Computed values

| compound | symmetry | system | method | remark | average volume per atom [Å³/atom] | experiment |
|---|---|---|---|---|---|---|
| In5GaP5As | P3m1 | - | GGA-PBEsol | - | 25 | - |
| SrRhZn | P-6m2, No. 187 | - | MS2 | - | 23 | - |
| Ta₃C₂As | P6₃/mmc, No. 194 | - | PET-OMat-S (machine-learned potential) | - | 13 | - |
| VW | Fd-3m, No. 227 | - | SOGGA11 | - | 15 | - |
| Na₃PO₄ | I-42m, No. 121 | - | MACE-MPA-0 (machine-learned potential) | - | 14 | - |
| Mg4PdCu | I422 | - | PET-OMat-S (machine-learned potential) | - | 19 | - |
| CuPt-ordered In₀.₅Al₀.₅P | - | pressure: 2 GPa | r2SCAN+rVV10 | - | 22 | - |
| Ga₅PAs₃Sb | R3m, No. 160 | - | PET-OMAD-S (machine-learned potential) | - | 23 | - |
| AgZrRuRh | F-43m | - | DFT-LDA | - | 16 | - |
| InAu₂Bi | P1, No. 1 | - | HSE06 hybrid DFT | doubtful: it relaxed to a cell whose proportions differ from the given one's by over 8% | 23 | - |
| A-type Y₂O₃ | - | pressure: 8 GPa | GGA-PBEsol | - | 13 | Y2O3 (Ia-3) at ambient pressure: volume 14.90 Å³/atom (295 K, diffraction) |
| ordered Zr₄Al₀.₅In₀.₅ | P4/m, No. 83 | - | r2SCAN+SOC | - | 22 | - |
| Ta₃MoN₄ | P-6m2, No. 187 | - | GGA-PBEsol | - | 10 | - |
| HfCuIn | P63mc | - | r2SCAN meta-GGA | - | 19 | - |
| InGaPAs | P222₁, No. 17 | - | revPBE0 | - | 25 | - |
| wurtzite GaN | - | (10-10)-plane biaxial strain: +2% | Tersoff (force field) | - | 12 | unstrained GaN (P63mc): volume 11.52 Å³/atom (diffraction) |
| Ag2InGaSeTe3 | P1 | - | DFT-LDA | - | 29 | - |
| ordered ZnS₀.₅Te₀.₅ | P3m1, No. 156 | under uniaxial strain of +3% in the [0001] direction | GGA-PBEsol | - | 24 | - |
| Cs₂ScGaTe₄ | C2, No. 5 | - | GGA-PBEsol | - | 41 | - |
| In₃GaAlN₅ | R3m, No. 160 | - | PBEsol0+SOC | - | 13 | - |
| InSe | C2/m | - | vdW-DF-C09 | - | 30 | - |
| K2LiAgThO4 | Cm | - | GGA-PBEsol | - | 16 | - |
| HfSnS4 | P-3m1 | - | r2SCAN+D3(BJ) | - | 23 | - |
| Ti2PdN | R3m | - | PET-OMAD-S (machine-learned potential) | - | 12 | - |
| InGaO₃ | R3c, No. 161 | (0001)-plane biaxial strain: -0.75% | PET-MAD-S 1.6 (machine-learned potential) | - | 11 | unstrained InGaO3 (P63/mmc): volume 11.42 Å³/atom (diffraction) |
| wurtzite BAs | P6₃mc, No. 186 | - | HSE06 hybrid DFT | - | 14 | BAs (F-43m): volume 13.63 Å³/atom (diffraction) |
| Ga₂AlB₂N₅ | R3m, No. 160 | - | LAK | - | 9 | - |
| NaIF6 | R-3 | - | GGA-PBEsol | doubtful | 18 | - |
| MgAuP | P4/nmm, No. 129 | - | PET-OMAD-S (machine-learned potential) | - | 18 | - |
| CaSnS₂ | P4/nmm, No. 129 | P21/m starting geometry | SCAN0 | - | 24 | - |
| Ti₂FeH₂ | I4/mmm, No. 139 | - | HSE06 hybrid DFT | - | 9 | - |
| Hf₃SnO₈ | P-43m, No. 215 | - | DFT-LDA | - | 11 | - |